- NbRbSe$_{2}$ [#11]: r2SCAN+rVV10 crystal density 5.75 g/cc, decomposition energy (negative if stable) 95 meV/atom, cohesion energy 4.36 eV per atom, density of states at the Fermi level 0.31 per eV per atom
- CuPd$_{2}$Hf [#139], neutral palladium vacancy defect (v$_{\mathrm{Pd}}$): r2SCAN with the RPA's correction V_Pd formation energy (RPA-corrected) 2.78 eV
- ZrO$_{2}$ [#11]: DFT (r2SCAN) net magnetic moment μ 0.00 μ_B/atom
- In$_{5}$Te [#8]: DFT (r2SCAN) enthalpy of formation -0.09 eV per atom
- Cu$_{2}$SrO$_{2}$ [#12]: DFT (r2SCAN) net magnetic moment μ 0.00 μ_B/atom
- IrBiS [#198], hydrogen interstitial (H$_{\mathrm{i}}$): the study of a defect (r2SCAN, against HSE06's band edges) ΔH$_{f}$ of the defect at E$_{F}$ = E$_{VBM}$ + E$_{g}$/2 in its most favorable growth limit 1.56 eV
- AlCdNaP$_{2}$ [#10]: an optimally tuned hybrid with spin-orbit coupling calculated energy gap 2.14 eV
- ScGe [#63]: DFT (r2SCAN) enthalpy of formation -0.79 eV per atom
- ZnHg$_{2}$BaTe$_{4}$ [#121]: r2SCAN+rVV10 crystal density 7.11 g/cc, decomposition energy (negative if stable) 81 meV/atom, cohesion energy 2.57 eV per atom, density of states at the Fermi level 0.09 per eV per atom
- Nb$_{2}$BaO$_{6}$ [#55]: r2SCANh enthalpy of formation -3.14 eV per atom
- cubic VTc₂Ga(331) slab [Fm3̄m, no. 225]: r2SCAN+rVV10 surface energy γ 2.85 J/m^2
- Ti4IrSe8 [P-3m1]: DFT (r2SCAN) crystal density 6.35 g/cc, decomposition energy (negative if stable) 76 meV/atom, cohesion energy 4.68 eV per atom, density of states at the Fermi level 0.49 per eV per atom
- GaHf$_{2}$Sc$_{2}$C$_{3}$ [#166]: DFT (r2SCAN) net magnetic moment μ 0.00 μ_B/atom
- Zr$_{3}$Si$_{4}$Se [#119]: DFT (r2SCAN) enthalpy of formation -0.94 eV per atom
- Co$_{5}$ThP$_{3}$H [#63]: DFT (r2SCAN) largest atom-resolved magnetic moment 0.71 μB, magnetization 0.00 T, absolute spin polarisation at the Fermi level 0.00 %, E(lowest non-FM order) − E(FM) -8 meV per magnetic atom
- Sn$_{2}$Cu$_{2}$Ir$_{3}$Hf$_{3}$Sc$_{2}$Sb$_{3}$ [#44]: DFT (r2SCAN) shear modulus μ 71 GPa, elastic modulus 181 GPa
- LaGe$_{3}$(0001) surface [#166]: DFT (r2SCAN) electron work function 3.46 eV
- C$_{12}$As$_{4}$N$_{12}$BrF$_{31}$(010) surface [#1]: r2SCAN+rVV10 surface energy γ 0.10 J/m^2
- CrGe3Te5 [P3m1]: r2SCAN+rVV10 cell volume per atom 27.1 Å³ per atom
- NbSb$_{3}$O$_{8}$ [#7]: DFT (r2SCAN) net magnetic moment μ 0.00 μ_B/atom
- Y2SiO5 [P21/c]: hybrid DFT (HSE06) cell volume per atom 12.5 Å³ per atom; vs experiment: Y2SiO5 (C2/c): volume 13.83 Å³/atom (diffraction)
- Sn$_{3}$ZrO$_{8}$ [#65]: DFT (r2SCAN) enthalpy of formation -2.30 eV per atom
- Al$_{5}$Ga$_{4}$In$_{3}$As$_{12}$ [#82]: DFT (r2SCAN) shear modulus μ 41 GPa, elastic modulus 103 GPa
- SnSi$_{9}$ [#119]: r2SCAN+rVV10 shear modulus μ 61 GPa, elastic modulus 149 GPa